Calculated properties

crystal & symmetry & system & lab value & functional & remark & result \\
\hline
ordered Ga$_{0.5}$In$_{0.5}$Sb & No. 156 & - & - & LDA & - & formation energy per atom -0.07 eV per atom \\
Hf$_2$SSe$_2$Te & No. 156 & P3m1 ordering, 30% unlike pairs & - & SCAN & - & electronic DOS in a window of about ±0.4 eV centered on the Fermi energy 0.142 states/eV per atom \\
Mg$_4$ZrN$_4$ & No. 215 & +1.5% biaxial strain parallel to (001), zero out-of-plane strain & - & GGA-PBE & - & theoretical bandgap energy 2.27 eV \\
BiFeO3 & P4mm & -0.8% biaxial strain in the (001) plane & - & rev-vdW-DF2 & - & strain perpendicular to the (001) plane 1.014 % \\
HfZr$_2$TiO$_8$ & No. 21 & uniaxial strain ε = +1.6% along [001] & - & PET-OMat-S (machine-learned potential) & - & volume per atom 13.8 A^3/atom \\
Cd3S2Se & P3m1 & +2% uniaxial strain along [0001], other dimensions held & - & MACE-MPA-0 (machine-learned potential) & - & strain-induced change in total energy 2.552 meV per atom; longitudinal stress in uniaxial tension (+) or compression (−) 1.483 GPa \\
TaIrO4 & P21/c & - & - & MACE-MPA-0 (machine-learned potential) & - & wavenumber of the lowest-lying optical phonon at the Brillouin zone centre (negative if imaginary) -77.21 cm-1 \\
cubic GeSe & - & 0.5 GPa & GeSe (Pnma) at ambient pressure: volume = 22.91 Å³/atom (diffraction) & MACE-MPA-0 (machine-learned potential) & - & volume per atom 22.5 A^3/atom \\
Hf$_2$NbTa$_2$C$_5$ & No. 44 & - & - & r²SCAN & - & volume per atom 11.6 A^3/atom \\
HfNbCN & No. 160 & - & - & r²SCAN & - & volume per atom 11.5 A^3/atom \\
FeCoNi$_2$ & No. 51 & - & - & GGA-PBEsol & - & formation energy per atom -0.05 eV per atom \\
ordered Sn$_{0.75}$Ge$_{0.25}$Se & - & isolated sheet & - & r2SCAN+rVV10 & doubtful & ionization energy 4.77 eV \\
MnNiSSe & No. 26 & uniaxial strain ε = +1% along [100] & - & GGA-PBEsol & - & theoretical bandgap energy 0.00 eV \\
Al2PAs & Cm & - & - & r²SCAN & - & formation energy per atom -0.68 eV per atom \\
TiC2O6 & C2 & - & - & HSE06 & - & theoretical bandgap energy 4.98 eV \\
rock-salt AlAs & Fm-3m & - & - & GGA-PBE & - & electronic DOS in a window of about ±0.2 eV centered on the Fermi energy 0.426 states/eV per atom; Fermi-surface average of v$_F$ 7.433 10⁵ m/s \\